DFT results

We ran rVV10 on C22H12S2 (P21, No. 4) and found that its volume is 10.3 Å³ per atom. Experimentally, it has a volume of 10.66 Å³/atom (293 K, diffraction).
When AuV2 (C2/m, No. 12) (under biaxial strain of +0.5% in the (100) plane) is calculated with GGA-PBEsol, the volume is 14.4 Å³ per atom.
We ran r²SCAN on CoNb2Si3 (Cmmm, No. 65) and found that its volume is 14.0 Å³ per atom.
When CuGe4Se3Te2 (I4mm, No. 107) (pressurized to 4 GPa) is calculated with r²SCAN, the volume is 21.6 Å³ per atom.
We ran CHGNet 0.3.0 (machine-learned potential) on AlW6Nb (P4/mmm, No. 123) (under biaxial strain of +0.8% in the (001) plane) and found that its volume is 16.3 Å³ per atom.
We ran r²SCAN on Co6SiGe3 (Cm, No. 8) and found that its volume is 12.2 Å³ per atom.
When MoWNbTa (P4222, No. 93) is calculated with r²SCAN, the volume is 16.7 Å³ per atom.
When C14H8Se2 (P21/c) (+1% biaxial strain in the (100) plane) is calculated with PET-OMAD-S+D3(BJ) (machine-learned potential), the volume is 11.1 Å³ per atom. Experiment gives unstrained C14H8Se2 (P21/c) a volume of 12.07 Å³/atom (298 K, diffraction).
We ran PET-OMat-S (machine-learned potential) on Al2Ag3Ni2Nb (P3m1, No. 156) and found that its volume is 15.8 Å³ per atom.
When WCu2MgN4 (I-42m, No. 121) (+3% strain applied along the [100] axis) is calculated with r²SCAN, the volume is 12.0 Å³ per atom.
We ran r²SCAN on HfGeN2O (Cc, No. 9) (under biaxial strain of -1% in the (001) plane) and found that its volume is 16.8 Å³ per atom.
When Bi3InAg2 (Amm2, No. 38) (under biaxial strain of +0.5% in the (001) plane) is calculated with PET-OMat-S (machine-learned potential) (remark: doubtful: it relaxed to a cell whose proportions differ from the given one's by over 8%), the volume is 27.5 Å³ per atom.
When Ga7As5Sb2 (R3m) is calculated with r²SCAN, the volume is 24.5 Å³ per atom.
When CdZnSr4Si4O2S12 (P-4, No. 81) (+3% strain applied along the [100] axis) is calculated with GGA-PBEsol, the volume is 22.6 Å³ per atom.
When In4P2BiSb (Pm, No. 6) (Pm-ordered, unlike-pair fraction 50%) is calculated with r²SCAN, the volume is 30.9 Å³ per atom.
We ran HSE on PtPdB (P2/m, No. 10) (under biaxial strain of +1.5% in the (001) plane) and found that its volume is 12.9 Å³ per atom.